Calculated properties

We ran r²SCAN on VRh3 (space group Pm-3m) and found that its mean atomic volume is 13 Å³/atom. As measured, VRh3 (Pm-3m) has a volume of 13.55 Å³/atom (diffraction).
When titanium antimonide (TiSb2) (space group Pnma, orthorhombic) is calculated with r²SCAN+rVV10, the mean atomic volume is 22 Å³/atom. When TiSb2 (I4/mcm) is measured, the volume is 21.42 Å³/atom (293 K, diffraction).
We ran r²SCAN+rVV10 on Ba2ZnH6 (space group P-3m1) and found that its heat of formation is -0.5 eV per atom.
We ran r²SCAN on ReSbO5 (space group P2_12_12_1, orthorhombic) and found that its bulk modulus B is 10 GPa.